[GLLB-SC] antifluorite Li2S (Fm-3m): theoretical band-gap energy = 5.98 eV
[PBE0] cubic AsB (F-43m): theoretical band-gap energy = 2.55 eV; vs experiment: band gap = 1.82 eV (zincblende)
[LDA] VNb2CN2 (I4/mmm), on the lattice of ZrNb2CN2: theoretical band-gap energy = 0.00 eV
[PBEsol+D3(BJ)] trigonal AlGa2P3 (P3m1), fixed Ga2AlAs3 cell: theoretical band-gap energy = 1.05 eV
[PBEsol] tetragonal N4TaTiZr2 (P4/mmm), fixed HfZr2TiN4 cell: theoretical band-gap energy = 0.00 eV
[HSE06@PBE] tetragonal AlAs2Ga2P (I-4m2): theoretical band-gap energy = 2.10 eV
[AM05] wurtzite ZnTe (P63mc), -2.4% biaxial strain in the (0001) plane: theoretical band-gap energy = 1.30 eV; vs experiment: ZnTe (P63mc): band gap = 2.3 eV (nanostructure, micro-photoluminescence of single nanowires at room temperature)
[PW91] Ge, biaxial ε_∥ = -1.5%, (001) plane: theoretical band-gap energy = 0.00 eV